Computed values

Task: estimate the MACE-MPA-0 (machine-learned potential) result for BiGaO3 (Cm) (biaxial ε∥ = +2%, (001) plane).
Answer: energy relative to the unstrained structure 5.974 meV atom⁻¹ and average of the two in-plane principal stresses (tension taken as positive) 3.295 GPa

Q: What does GGA-PBEsol give for In2GaAl2Sb5 (Imm2)?
A: The bulk modulus is 49 GPa.

Q: What does r2SCAN+D3(BJ) give for ordered BeTe0.25Se0.75 (Amm2)?
A: The highest Γ-point phonon frequency of the simulation cell is 573.1 cm⁻¹ and the excess enthalpy over a mechanical mixture of P42/mnm BeSe and P42/mnm BeTe is 30.64 meV atom⁻¹.

Q: What does rev-vdW-DF2 give for BeC2 (P42/mnm)?
A: The V/N is 9.5 Å3/atom.

Q: What does r²SCAN give for Sr3Al2P4 (C2/c)?
A: The average high-frequency dielectric constant is 7.273 and the n∞ (orientational average) is 2.697.

Q: What does HSE give for B3N2As (P3m1) (under an applied pressure of 8 GPa)?
A: The density of states N(E) averaged over approximately EF ± 0.2 eV is 0.060 states/eV per atom.

Q: What does r2SCAN+D3(BJ)-ATM+SOC give for AlB3P2As2 (P3m1)?
A: The V/N is 14.5 Å3/atom.

Task: estimate the HSE result for Zr4LiCu (Cmmm) (remark: without LO-TO splitting).
Answer: highest Γ-point phonon frequency 414 cm⁻¹

Q: What does HSE give for Ba3In2Zn (P4/mmm) (keeping the Ba3Mg2Zn lattice)?
A: The computed VBM–CBM gap is 0.00 eV.

Q: What does TASK give for ordered Cs0.2K0.8H (C2/m) (biaxial ε∥ = -1%, (001) plane)?
A: The computed minimum direct band gap is 5.483 eV.

Q: What does optB88-vdW give for perovskite Ti3AlC (uniaxial [110] strain of +2.25%)?
A: The V/N is 14.7 Å3/atom.

Task: estimate the GGA-PBEsol result for Sr2CN2F2 (P-3m1) (uniaxial [1-100] strain of -1%).
Answer: V/N 16.4 Å3/atom

Q: What does r²SCAN give for Rb2CdSnCl6 (R-3)?
A: The orientationally averaged effective hole mass (harmonic average) is 0.758 m₀.

Task: estimate the SCAN+rVV10 result for TiGeO4 (Cmmm) (under an applied pressure of 15 GPa).
Answer: computed VBM–CBM gap 1.80 eV

Task: estimate the WC result for MnRu2As (Fm-3m).
Answer: density of states N(E) averaged over approximately EF ± 0.2 eV 0.638 states/eV per atom, mean carrier speed at the Fermi energy 3.191 10⁵ m/s, spin polarization P close to the Fermi level 91.48 % and maximum local spin moment 3.281 μB

When Ca3GeO (Pm-3m) is measured, the volume is 21.14 Å³/atom (diffraction).
Q: What does DFT-LDA give for cubic inverse perovskite Ca3GeO?
A: The V/N is 19.5 Å3/atom.

Q: What does LMBJ give for SrCa2Mg6N6 (P-31m) (remark: doubtful)?
A: The average electron effective mass is 0.67 m₀.

Q: What does GGA-PBEsol give for Mg2ScPd3 (P4/mmm)?
A: The density of states N(E) averaged over approximately EF ± 0.2 eV is 0.468 states/eV per atom.

Task: estimate the PET-MAD-S 1.6 (machine-learned potential) result for KMgBi (P4/nmm) (under an applied pressure of 4 GPa) (remark: without LO-TO splitting).
Answer: highest Γ-point phonon frequency 294 cm⁻¹

Task: estimate the GGA-PBEsol result for VSiW (I4mm).
Answer: C13 170.0 GPa, C33 439.9 GPa, C44 85.29 GPa, νH 0.316, longitudinal wave velocity of the polycrystalline aggregate 5.915 km s⁻¹ and shear sound speed (polycrystalline) 3.069 km s⁻¹

Task: estimate the r²SCAN result for Sb2O2S (C2/c).
Answer: average electron effective mass 0.44 m₀

Q: What does GGA-PBEsol give for Pt3Rh (Pm-3m) (under an applied pressure of 4 GPa)?
A: The lowest Γ-point phonon frequency excluding acoustic modes (imaginary reported as negative) is 136.5 cm⁻¹.

Task: estimate the SCAN+rVV10 result for ordered Cd0.5Zn0.5SiSb2 (I-4).
Answer: orientationally averaged effective hole mass (harmonic average) 0.096 m₀

Task: estimate the HSE result for Li2InRhO4 (P2/m).
Answer: average electron effective mass 0.90 m₀

Task: estimate the rev-vdW-DF2 result for B1 tantalum carbide.
Answer: density of states N(E) averaged over approximately EF ± 0.2 eV 0.311 states/eV per atom and mean carrier speed at the Fermi energy 9.625 10⁵ m/s

Task: estimate the GGA-PBEsol result for MgBeZn2S4 (P3m1).
Answer: lowest Γ-point phonon frequency excluding acoustic modes (imaginary reported as negative) 56.27 cm⁻¹, average high-frequency dielectric constant 5.372, n∞ (orientational average) 2.318 and birefringence n∥ − n⊥ relative to the optic axis 0.022

Task: estimate the r²SCAN result for LaPdTe (P-6m2).
Answer: V/N 25.6 Å3/atom

Q: What does GGA-PBEsol give for pyrochlore lutetium titanate (biaxial ε∥ = -0.5%, (001) plane)?
A: The average high-frequency dielectric constant is 6.092, the n∞ (orientational average) is 2.468 and the birefringence n∥ − n⊥ relative to the optic axis is 0.008.

Q: What does HSE give for Cu3BS4 (I-42m)?
A: The bulk modulus is 96 GPa.

Q: What does r2SCAN+D3(BJ)-ATM give for rubidium hydrosulfide (P21/m)?
A: The lowest Γ-point phonon frequency excluding acoustic modes (imaginary reported as negative) is 35.18 cm⁻¹, the average high-frequency dielectric constant is 2.685 and the n∞ (orientational average) is 1.639.

Task: estimate the r²SCAN result for NaLiRaSnSe4 (I-4) (uniaxial [001] strain of +3.6%).
Answer: energy relative to the unstrained structure 3.205 meV atom⁻¹ and longitudinal stress in uniaxial tension (+) or compression (−) 0.923 GPa

Experimentally, ScN (Fm-3m) has an electronic permittivity of 8.3 (film, spectroscopic ellipsometry). Experimentally, unstrained ScN (Fm-3m) has a refractive index of 2.46.
Task: estimate the GGA-PBEsol result for ScN (P63/mmc) (on the lattice of YN) (remark: doubtful).
Answer: average high-frequency dielectric constant 8.010 and n∞ (orientational average) 2.830